Relaxed structures from a DFT study of interstitial Co in ZnTe (F-43m)

They can include metastable forms and reference structures, such as a clean host or a free molecule. Learned potentials proposed many of the starting structures, and made any amorphous part.

A periodic cell (CoTe27Zn27, atomic moments summing to 1.1 μB), relaxed in r2SCAN+rVV10:
55
Lattice="9.1221 0 -9.1221 0 9.1221 -9.1221 9.1221 9.1221 0" pbc="T T T"
Te 10.682 10.623 -16.743
Te 13.694 13.685 -16.726
Te 16.766 16.687 -16.743
Zn 6.165 9.129 -15.268
Zn 12.178 15.22 -15.193
Te 10.656 7.597 -13.683
Te 7.622 10.629 -13.688
Te 13.704 10.637 -13.691
Te 10.557 13.694 -13.697
Te 16.728 13.682 -13.685
Te 13.701 16.824 -13.691
Co 12.931 14.457 -12.91
Zn 6.08 6.095 -12.162
Zn 9.144 9.129 -12.157
Zn 12.187 12.186 -12.175
Te 7.607 7.596 -10.654
Te 16.758 10.621 -10.67
Te 10.672 10.655 -10.66
Te 10.664 16.718 -10.656
Te 10.648 4.561 -10.645
Te 13.693 7.598 -10.644
Te 4.583 10.654 -10.643
Te 7.603 13.679 -10.642
Te 13.709 13.691 -10.54
Zn 6.149 2.985 -9.115
Zn 3.034 6.107 -9.088
Zn 9.132 6.096 -9.122
Zn 0.026 9.121 -9.131
Zn 6.099 9.128 -9.13
Zn 12.173 9.132 -9.13
Zn 9.147 12.175 -9.137
Te 7.615 4.552 -7.608
Te 4.586 7.601 -7.598
Te 10.665 7.596 -7.602
Te 7.63 10.636 -7.62
Te 13.702 10.627 -7.606
Te 10.655 13.671 -7.596
Zn 3.068 3.043 -6.085
Zn 9.128 2.991 -6.136
Zn 0.025 6.064 -6.063
Zn 6.099 6.078 -6.079
Zn 3.069 9.117 -6.073
Zn 9.139 9.123 -6.087
Zn 6.104 12.165 -6.096
Te 4.573 4.558 -4.563
Te 7.608 7.603 -4.564
Te 10.649 10.649 -4.572
Zn 6.102 3.048 -3.054
Zn 0.019 3.061 -3.059
Zn 3.04 0.05 -3.03
Zn 3.053 6.087 -3.039
Zn 9.101 6.104 -3.021
Zn 6.085 9.121 -3.05
Zn 3.064 3.063 -0.014
Zn 6.083 6.077 -0.005
